Calculated properties

| Compound | Symmetry | Case | Theory | Result | measured |
|---|---|---|---|---|---|
| MgPSe3 | - | Si substituting for P in a sheet, 12.5% Si | DFT-HSE06 | electron affinity 6.45 eV | - |
| IrCoGe₂ | Fm3̄m, No. 225 | - | DFT-r2SCAN | formation energy 0.03 eV/atom | - |
| CsCuCdSe₂ | Cmme, No. 67 | - | r2SCAN+rVV10 | hole mass (harmonic mean over directions) 1.188 m_e | - |
| TbB₂ | P6/mmm, No. 191 | - | MACE-MPA-0 (machine-learned potential) | volume 12.1 Å³/atom | volume = 12.20 Å³/atom (diffraction) |
| NbPtAu(0 0 1) slab | Cmcm, No. 63 | 11.6 Å thick | MS1 | density of states within about 0.2 eV of the Fermi level 0.836 states/eV per atom | - |
| Ti₂TaGe₂ | P4/mbm, No. 127 | - | TASK | density of states within about 0.4 eV of the Fermi level 0.422 states/eV per atom | - |
| Nb₂Co₃Ag(0 1 0) slab | Ama2, No. 40 | 12.4 Å thick | vdW-DF-cx | density of states within about 0.2 eV of the Fermi level 1.280 states/eV per atom | - |
| P₂S₅ | C2/c, No. 15 | substitutional Si on the P site, sublattice concentration 1/8 | r2SCAN+D3(BJ) | net spin moment of the cell 1 μB; largest spin moment on one atom 0.340 μB | - |